Calculated properties

With hybrid DFT (HSE06), we obtain for La2AgCuSi2 [P-6m2, #187] a density of states within about 0.2 eV of the Fermi energy of 0.202 states/eV per atom, a Voigt–Reuss–Hill shear modulus of 50.79 GPa, a Young's modulus E in the Hill approximation of 126.1 GPa, an elastic stiffness constant C11 of 166.9 GPa, an elastic stiffness constant C12 of 51.95 GPa and an elastic stiffness constant C13 of 48.68 GPa.
With hybrid DFT (HSE06), we obtain for Sr6S5Se [C2/m, #12] (+2.25% biaxial strain in the (001) plane, other dimensions held) a frequency of the lowest Γ-point optical mode (negative values denote imaginary frequencies) of 88.25 cm⁻¹.
Calculations on ScTaO4 [I-4m2, #119] (-2.25% uniaxial strain along [001], other dimensions held) with DFT (PBEsol) yield a calculated band gap Eg of 2.6 eV.
Calculations on Ti2Zr4B3C [C2, #5] with PET-OMAD-S (machine-learned potential) yield a frequency of the lowest Γ-point optical mode (negative values denote imaginary frequencies) of 154.9 cm⁻¹.
With PET-OMat-S (machine-learned potential), we obtain for Mg5Ni [P4/mmm, #123] a bulk modulus B of 43 GPa.
With M06, we obtain for Ga2Al3PSb4 [R3m, #160] a calculated Eg^dir of 1.160 eV.
With DFT (PBEsol), we obtain for CdHg2Zn2Te5 [I-4m2, #119] (remark: doubtful: the gap is so narrow that the bands may be inverted) a hole conductivity effective mass (directional harmonic mean) of 0.062 m₀.
Calculations on ScRuCoP2 [I-4m2, #119] with DFT (PBEsol) yield a density of states within about 0.2 eV of the Fermi energy of 0.439 states/eV per atom, a Voigt–Reuss–Hill shear modulus of 99.59 GPa, a Young's modulus E in the Hill approximation of 256.1 GPa, an elastic stiffness constant C11 of 328.7 GPa, an elastic stiffness constant C12 of 133.2 GPa and an elastic stiffness constant C13 of 129.7 GPa.
With DFT (LDA), we obtain for Ir2PdPtO8 [Immm, #71] a density of states within about 0.4 eV of the Fermi energy of 0.620 states/eV per atom.
Calculations on K2CuAs [Cmcm, #63] with hybrid DFT (HSE06) yield a ρ of 3.161 g/cm3, an average distance from each atom to its closest neighbor of 2.873 Å, a unit-cell parameter a of 10.08 Å, a lattice parameter b of 7.612 Å, a c-axis length of 5.933 Å and an average distance from K to its 15 nearest neighbors of 3.684 Å.
With vdW-DF-C09, we obtain for ordered NbS0.5Se1.5 [P3m1, #156] (remark: doubtful: it includes the strain energy of another functional's geometry) a formation energy of -1.0 eV/atom.
With r2SCAN+D3(BJ)-ATM+SOC, we obtain for YSc3In2N6 [P3m1] (+3% biaxial strain in the (10-10) plane) an E_strain of 27.24 meV per atom and an average of the two in-plane principal stresses (tension taken as positive) of 11.24 GPa.
Calculations on ZnRh2In [Fm-3m, #225] (on the lattice of LiRh2In) with hybrid DFT (HSE06) (remark: without LO-TO splitting) yield a highest-frequency Γ mode without LO–TO splitting of 214 cm⁻¹.
With DFT (LDA), we obtain for Y6In2GaP3 [C2/m, #12] (remark: doubtful: it includes the strain energy of another functional's geometry) a ΔH_mix relative to Y2InP (R-3m) and Y2GaP (R-3m) of 9.673 meV per atom.
Calculations on LiBiOSe [P4/nmm, #129] (-0.75% biaxial strain in the (001) plane) with r2SCAN+D3(BJ) yield a frequency of the lowest Γ-point optical mode (negative values denote imaginary frequencies) of 46.95 cm⁻¹, a direction-averaged optical dielectric constant of 7.717 and a zero-frequency electronic refractive index (directional average) of 2.778.
With PBEsol+D3, we obtain for BaZnO2 [Cmcm, #63] (at 10 GPa) a calculated band gap Eg of 2.6 eV.
With hybrid DFT (HSE06), we obtain for Al2PBi [I-42d, #122] a volume of 25 Å³/atom.
With DFT (LDA), we obtain for Bi2O2Se [I4/mmm] a volume of 18 Å³/atom. As measured, Bi2O2Se (I4/mmm) has a volume of 18.49 Å³/atom (diffraction).
With DFT (PBEsol), we obtain for CoPdNi4 [Cmmm, #65] (+0.75% biaxial strain in the (001) plane) a magnetic moment of 0.8 μB per atom.
Calculations on Sn7Se2Te5 [C2/m, #12] with DFT (r2SCAN) yield a unit-cell parameter a of 14.78 Å, a lattice parameter b of 4.433 Å, a c-axis length of 13.28 Å, a ρ of 6.246 g/cm3, an average distance from each atom to its closest neighbor of 3.067 Å and a conventional unit cell angle β of 96.33 degrees.
Calculations on Ta4Nb3 [I4/mmm, #139] with DFT (PBEsol) yield an elastic stiffness constant C33 of 279.9 GPa, an elastic stiffness constant C44 of 50.58 GPa, a ν (Hill average) of 0.371, a longitudinal wave velocity of the polycrystalline aggregate of 4.477 km s⁻¹, a speed of sound (shear waves, polycrystal) of 2.024 km s⁻¹ and a Debye temperature derived from elastic moduli of 261.3 K.
With mBJ, we obtain for MgCd2Zn5Se8 [P3m1] an electron effective mass m* of 0.20 m₀.
Calculations on LiYSe2 [P4/mmm, #123] (on the lattice of LiYS2) with TPSS yield a density of states within about 0.2 eV of the Fermi energy of 0.092 states/eV per atom.
Calculations on CsAcF4 [P4/mmm] (+1% uniaxial strain along [001]) with HSE06+BSE yield a RI at 589 nm (incl. excitons) of 1.602.
Calculations on Sc3GaO [Pm-3m] with DFT (PBEsol) yield a ν (Hill average) of 0.232, a longitudinal wave velocity of the polycrystalline aggregate of 6.834 km s⁻¹, a speed of sound (shear waves, polycrystal) of 4.037 km s⁻¹ and a Debye temperature derived from elastic moduli of 528.6 K.
With mBEEF, we obtain for Sn2SiC [P3m1, #156] (-1% uniaxial strain along [0001]) a density of states within about 0.2 eV of the Fermi energy of 0.100 states/eV per atom, an E_strain of 1.548 meV per atom and a uniaxial stress (+ tensile, − compressive) of -1.961 GPa.
Calculations on Cd2GeS4 [I-42m, #121] with MACE-MPA-0 (machine-learned potential) (remark: without LO-TO splitting) yield a highest-frequency Γ mode without LO–TO splitting of 363 cm⁻¹.
Calculations on RuMo3CN [Imm2] with DFT (PBEsol) yield a bulk modulus B of 294 GPa.
Calculations on Zr2Al3 [P4/m, #83] with DFT (r2SCAN) yield a formation energy of -0.5 eV/atom. Experimentally, Zr2Al3 (Fdd2) has a formation enthalpy of -270 kJ/mol, or -0.57 eV/atom (Knudsen effusion).
Calculations on KTlPb2Cl6 [R3, #146] with DFT (r2SCAN) yield a unit-cell parameter a of 7.789 Å, a c-axis length of 19.12 Å, a ρ of 4.318 g/cm3, an average distance from each atom to its closest neighbor of 2.923 Å, a shortest K–neighbor distance in the first coordination shell of 3.141 Å and a longest K–neighbour distance in the first coordination sphere of 3.233 Å.
With PET-OMat-S (machine-learned potential), we obtain for TiMoCu [P4/nmm, #129] (remark: without LO-TO splitting) a highest-frequency Γ mode without LO–TO splitting of 283 cm⁻¹.
With DFT (PBEsol), we obtain for Ca2CuNi2 [Immm, #71] a longitudinal wave velocity of the polycrystalline aggregate of 4.910 km s⁻¹, a speed of sound (shear waves, polycrystal) of 2.645 km s⁻¹ and a Debye temperature derived from elastic moduli of 336.9 K.